Simulation summary

According to LDA, a FeB-type titanium monosilicide(010) slab (5.4 Å thin film) has a N(E) within ~0.2 eV of EF of 0.623 states/eV per atom.
According to PBEsol, a Ga2PSb(11-20) slab (R3m, #160) (6.1 Å thin film) (remark: doubtful) has a N(E) within ~0.2 eV of EF of 0.101 states/eV per atom.
At the PBE level, a Cu3Au-type VIr3(111) slab (6.6 Å thin film) shows a N(E) within ~0.2 eV of EF of 0.996 states/eV per atom.
At the r2SCAN+rVV10 level, a PdNiGeSi(001) slab (P21/m, #11) (18.0 Å thin film) shows a N(E) within ~0.2 eV of EF of 0.343 states/eV per atom.
According to LDA, a nanosheet of ScSbSeTe2 (R3m, #160) (3 monolayers) has a N(E) within ~0.2 eV of EF of 0.204 states/eV per atom.
According to PBE+D3(BJ), a LiAuAsCl(010) slab (Pmmn, #59) (11.9 Å thin film) has a N(E) within ~0.2 eV of EF of 0.231 states/eV per atom.
At the PBEsol+SOC level, a NbW(010) slab (Cmmm, #65) (6.8 Å thin film) shows a N(E) within ~0.2 eV of EF of 1.033 states/eV per atom.
At the LDA level, a tetragonal tungsten silicide(101) slab (14.9 Å thin film) shows a N(E) within ~0.2 eV of EF of 0.383 states/eV per atom.
At the PBE level, a SnSi2CGe2(100) slab (I-4m2, #119) (3.7 Å thin film) (remark: doubtful) shows a N(E) within ~0.2 eV of EF of 0.098 states/eV per atom.
According to PBEsol, NbMo (P2/m) has a N(E) within ~0.2 eV of EF of 0.613 states/eV per atom.
At the PBEsol level, a TaMoN(100) slab (P4/nmm, #129) (7.7 Å thin film) shows a N(E) within ~0.2 eV of EF of 0.670 states/eV per atom.
At the optB88-vdW level, the (010) surface of PtNiGeSi (P21/m) (7.1 Å film) shows a N(E) within ~0.2 eV of EF of 0.516 states/eV per atom.
According to LDA, a nanosheet of hafnium(IV) telluride (HfTe2) (P-3m1, #164) (2 monolayers) has a N(E) within ~0.2 eV of EF of 0.291 states/eV per atom.
According to LDA, a nanosheet of MoSeTe (Pm, #6) (1-layer) has a N(E) within ~0.2 eV of EF of 0.305 states/eV per atom.
According to LDA, a FeCo2Ni(110) slab (P4/mmm, #123) (6.9 Å thin film) has a N(E) within ~0.2 eV of EF of 1.317 states/eV per atom, a spin polarization near EF of -62.71 % and a largest on-site spin moment of 2.918 Bohr magnetons.
According to PBEsol, a TaW(100) slab (C2/m, #12) (6.4 Å thin film) has a N(E) within ~0.2 eV of EF of 1.182 states/eV per atom.
At the WC level, a (010)-oriented film of TaNb3Ru4 (slab thickness of about 12 Å, indexed in the ordered cell, Nb atoms nearest the surface replaced with W) shows a N(E) within ~0.2 eV of EF of 0.816 states/eV per atom.
According to rev-vdW-DF2, GeTe3S (Cm, #8) has a N(E) within ~0.2 eV of EF of 0.285 states/eV per atom.
At the PBE level, the (001) surface of Au (Fm-3m) (14.6 Å film) shows a N(E) within ~0.2 eV of EF of 0.263 states/eV per atom.
According to BLYP, NiAs-type CrSe (P63/mmc) (remark: not the ground state) has a N(E) within ~0.2 eV of EF of 0.539 states/eV per atom, a spin polarization near EF of 34.34 % and a largest on-site spin moment of 3.850 Bohr magnetons. Experimentally, CrSe (P63/mmc) has an ordered moment of 2.9 μB (powder, for Cr, in the basal plane, neutron diffraction).
According to PBEsol, Ti2CO (R-3m, #166) has a N(E) within ~0.2 eV of EF of 0.411 states/eV per atom.
According to r²SCAN, the (100) facet of nickel monoaluminide (NiAl) (C2/m, #12) (10.7 Å thin film) has a N(E) within ~0.2 eV of EF of 0.564 states/eV per atom.
At the PBE level, a (100)-oriented film of Ni2Ag3 (roughly 8 Å in thickness, outermost Ag sites occupied by Mg) shows a N(E) within ~0.2 eV of EF of 0.688 states/eV per atom.
At the PW91 level, a nanosheet of HfSeTe (P3m1, #156) (3 monolayers) shows a N(E) within ~0.2 eV of EF of 0.212 states/eV per atom.